| Crystal | Space group | System | Method | Remark | Result | expt. |
|---|---|---|---|---|---|---|
| hydrogen in rhodium with 5 ppm of iridium at 160°C | - | - | DFT (PBE) | - | migration energy barrier 0.480 eV; trap binding energy (E_B) -0.0126 eV | - |
| SiO2: α-quartz with 1 C, 2 O and 1 H added, and 1 Si removed, in charge state +1, structure 5ee343 | - | - | PBEsol | - | ΔE vs. initial structure -0.82 eV | - |
| KScMo2O8 | No. 164 | - | r2SCAN meta-GGA | - | magnetization M 0.00 Bohr magnetons per atom | - |
| monteponite (CdO) | - | (100) face | r2SCAN+rVV10 | - | IP 5.00 eV | - |
| TcO3F | No. 36 | - | HSE06 hybrid DFT | - | calculated VBM–CBM gap 4.46 eV | - |
| ZnTe (dopant: Cu, doping density: 10^16.7/cm³, growth: 900 °C at anion share 0.75) | - | - | HSE (33% exact exchange) defect energies in mass action | - | log10 of the free hole concentration p in cm⁻³ 17.36; log₁₀ solid solubility (cm⁻³) 21.49; chemical potential excess over saturation -1.42 eV | - |
| delafossite AgScO2 | - | (0001) face, same orientation, cut at a different position | r2SCAN+rVV10 | may be polar | surface energy per unit area 2.20 J/m² | - |
| Ti–MgS–GaP(110) heterostructure with 2 atomic planes of MgS | - | - | LDA | - | energy barrier for electrons 1.78 eV; common logarithm of the midgap density of states (DOS) 13.05 per eV and cm²; work of separation W_sep 1.53 J/m² | - |
| Rh3Ga3Ge4 | No. 166 | - | r2SCAN meta-GGA | - | calculated density 8.20 g/cm³; energy relative to competing phases 96 meV atom⁻¹; cohesive energy (E_coh) 4.39 eV/atom; DOS at E_F 0.24 per eV per atom | - |
| InAlS3 | No. 36 | (010) face | r2SCAN+rVV10 | - | surface energy per unit area 0.13 J/m² | - |
| Li2ZrMoO6 | R3 | - | HSE06 hybrid DFT | - | calculated VBM–CBM gap 4.03 eV | - |
| V3AlH | Pm-3m | (211) surface | r2SCAN+rVV10 | - | surface energy per unit area 2.79 J/m² | - |
| GaAs (dopant: Be, doping density: 10^18.45/cm³, growth: 830 °C at anion share 0.33) | - | - | r2SCAN | an upper limit | log10 of the compensating charge concentration in cm⁻³ 12 | - |
| Mg3Pd | No. 194 | - | r2SCAN meta-GGA | - | ΔE_f -0.39 eV/atom | - |
| antiperovskite Sr3SnO | No. 221 | - | DFT (PBE) | - | ΔE_f -1.51 eV/atom | - |
| BaPbHf2O6 | Amm2 | - | r2SCAN meta-GGA | - | ΔE_f -3.22 eV/atom | - |
| YInF6 | No. 174 | - | r2SCAN+rVV10 | - | magnetization M 0.00 Bohr magnetons per atom | - |
| Co2AlGe2 | No. 164 | - | BEEF-vdW | - | ΔE_f -0.22 eV/atom | - |
| cubic antiperovskite Ca3SiO | - | - | DFT (PBE) | - | calculated density 2.60 g/cm³; energy relative to competing phases -13 meV atom⁻¹; cohesive energy (E_coh) 4.15 eV/atom; DOS at E_F 0.00 per eV per atom | - |
| LiReN2 | P63/mmc | - | r2SCAN meta-GGA | - | incompressibility 202 GPa | - |
| LaRhH | No. 63 | (111) face | r2SCAN+rVV10 | perhaps lowered by a distortion | surface energy per unit area 0.49 J/m² | - |
| CrB-type ZrNi | - | - | r2SCAN meta-GGA | - | volume 16.5 A^3/atom | volume 16.65 Å³/atom (diffraction) |
| Na2EuO2 | No. 164 | - | r2SCAN meta-GGA | - | volume 14.9 A^3/atom | - |
| BaAcGaO4 | No. 107 | - | r2SCAN meta-GGA | - | magnetization M 0.00 Bohr magnetons per atom | - |